Simulation summary

| formula | space group | case | functional | remark | result | measured |
|---|---|---|---|---|---|---|
| K2SbNbO6 | Pm | - | SevenNet-l3i5 (machine-learned potential) | - | volume per atom 13.3 Å³/atom | - |
| PtZrS$_2$Se$_2$ | - | two-dimensional crystal | DFT (PBE) | doubtful | E$_{vac}$ − E$_{VBM}$ 5.89 eV | - |
| ordered In$_{0.5}$Ga$_{0.25}$Al$_{0.25}$N | No. 156 | - | LAK | - | volume per atom 13.6 Å³/atom | - |
| graphite (carbon) | No. 194 | (0001)-plane biaxial strain: +3% | r2SCAN+rVV10 | - | strain energy 58.79 meV per atom; average in-plane stress (tensile positive) 33.50 GPa | - |
| Lu2GaScO6 | P-6m2 | +1.5% uniaxial strain along [1-100] | DFT-LDA | - | hole effective mass (harmonic mean over directions) 1.392 m0; strain energy 1.479 meV per atom; uniaxial stress (+ tensile, − compressive) 2.764 GPa | - |
| ordered Cd$_{0.5}$Zn$_{0.5}$S$_{0.5}$Se$_{0.5}$ | No. 156 | - | PBE+D3(BJ) | - | hole effective mass (harmonic mean over directions) 0.343 m0 | - |
| TiAs (titanium monoarsenide) | No. 225 | (001)-plane biaxial strain: -4.5% | optB88-vdW | - | density of states within about 0.2 eV of the Fermi energy 0.745 states/eV per atom; mean Fermi velocity ⟨v$_F$⟩ 4.532 10⁵ m/s; strain energy 77.63 meV per atom; average in-plane stress (tensile positive) -17.64 GPa | - |
| Ge3C5 | P-43m | - | DFT (PBEsol) | - | formation energy 0.68 eV per atom | - |
| 4H-carborundum | - | pressure: 10 GPa | DFT (PBEsol) | doubtful: the pseudopotential, basis or grid may have caused an error; without LO-TO splitting | ω$_{max}$(Γ) 939 1/cm | SiC (3-layer polytype, F-43m) at ambient pressure: highest zone-centre phonon = 795 cm⁻¹ (Raman) |
| Zn$_5$Pb$_2$S$_6$Se | No. 160 | - | DFT-LDA | - | formation energy -0.69 eV per atom | - |
| Pb$_3$Ge$_3$WO$_{12}$ | No. 146 | - | DFT (PBE) | doubtful: it includes the strain energy of another functional's geometry | formation energy -1.59 eV per atom | - |
| AlGa$_2$P$_3$ | No. 9 | +1.5% uniaxial deformation along [001] | HSE06@PBE | - | calculated bandgap energy 2.22 eV | - |